[DFT (r2SCAN)] SbSO (space group I4/mmm, tetragonal): ΔHf = -0.7 eV per atom
[DFT (r2SCAN)] BaN2 (space group C2/c, monoclinic): theoretical density = 4.957 g/cm³, average nearest-neighbor distance ⟨dNN⟩ = 1.694 Å, unit-cell parameter a = 7.143 Å, b lattice parameter = 4.407 Å, lattice constant c = 7.280 Å, angle between the a and c axes of the conventional cell = 104.9 degrees [expt.: a = 7.161, b = 4.378, c = 7.219 Å (298 K, powder X-ray diffraction, on the paper's own axes)]
[AM05] Ti3NbGa2N2 (space group P3m1, trigonal): average DOS within approximately ±0.2 eV of the Fermi level = 0.489 states/eV per atom
[DFT (r2SCAN)] BaAu5 (space group F-43m): V/N = 22 Å³/atom [expt.: BaAu5 (P6/mmm): volume = 21.23 Å³/atom (diffraction)]
[hybrid DFT (HSE06)] Rh3IrAl4 (space group P4/mmm, tetragonal) (remark: without LO-TO splitting): top zone-centre optical mode = 441 1/cm
[sX-LDA] LiBaOH (space group P4/nmm, tetragonal): theoretical direct gap Eg,dir = 2.828 eV
[vdW-DF-C09] Ni3Pd (space group I4/mmm, tetragonal): magnetic moment per atom = 0.6 μB/atom [expt.: Ni0.75Pd0.25 (alloy, Fm-3m): saturation moment per atom = 0.59 μB]
[hybrid DFT (HSE06)] In2PdNi (space group P4/mmm, tetragonal): V/N = 16 Å³/atom
[r²SCAN+D3(BJ)] 1T-NbTe2 (space group P-3m1, trigonal), uniaxial strain ∥ [11-20]: +2.25%: average Poisson strain = -0.571 %
[hybrid DFT (HSE06)] LaPdCuZn (space group R3m), -2.4% biaxial strain in the (11-20) plane: theoretical Eg = 0.0 eV
[r²SCAN+SOC] V6WSi (space group Pm-3, cubic): V/N = 13 Å³/atom
[DFT (r2SCAN)] YIn4N5 (space group I-4m2, tetragonal) (remark: without LO-TO splitting): top zone-centre optical mode = 599 1/cm
[DFT (r2SCAN)] Na3TeO3F3 (space group R3, rhombohedral), at a pressure of 12 GPa: lowest zone-center optical phonon frequency (negative if imaginary) = 152.9 1/cm
[DFT (r2SCAN)] AcLaTl2Se2S2 (space group P2/m, monoclinic), strained +1.5% in shear between [010] and [100] (remark: without LO-TO splitting): top zone-centre optical mode = 226 1/cm
[HSE12s] Mg3Sn3S4Se2 (space group P3m1, trigonal): theoretical Eg = 0.0 eV
[PET-MAD-S 1.6 (machine-learned potential)] SrPdSi (space group P6_3/mmc, hexagonal): GH = 28.49 GPa, VRH-averaged elastic modulus E = 76.09 GPa, C11 = 136.5 GPa, C12 = 89.43 GPa, C13 = 41.93 GPa, C33 = 100.4 GPa
[hybrid DFT (HSE06)] NaSr4B3N6 (space group Im-3m): theoretical Eg = 3.0 eV
[MACE-MPA-0+D3(BJ) (machine-learned potential)] POFCl2 (space group P2_1/c, monoclinic): V/N = 22 Å³/atom
[DFT (PBEsol)] Cu2SnTe3 (space group Imm2, orthorhombic): V/N = 28 Å³/atom
[SCAN0] Ba2AuAs (space group R3m, rhombohedral): theoretical Eg = 1.8 eV
[PET-OMat-S (machine-learned potential)] Mg2Sc6Fe3Co (space group I4mm, tetragonal): vt (polycrystal) = 2.920 km s⁻¹, Debye characteristic temperature from elastic data = 369.3 K
[PBEsol+DMFT] HfMoSi (space group P-62m, hexagonal): largest screened d-shell local moment in the paramagnetic phase = 0.241 Bohr magnetons, max. instantaneous d moment = 1.757 Bohr magnetons, effective mass enhancement = 1.135
[hybrid DFT (HSE06)] YLuVAsO8 (space group I-4m2, tetragonal) (remark: doubtful: it includes the strain energy of another functional's geometry): E_mix (ref. Y2VAsO8 and Lu2VAsO8, both I-4m2) = 5.064 meV atom⁻¹
[DFT (PBEsol)] MnNiP4 (space group P2/m, monoclinic): Debye characteristic temperature from elastic data = 716.3 K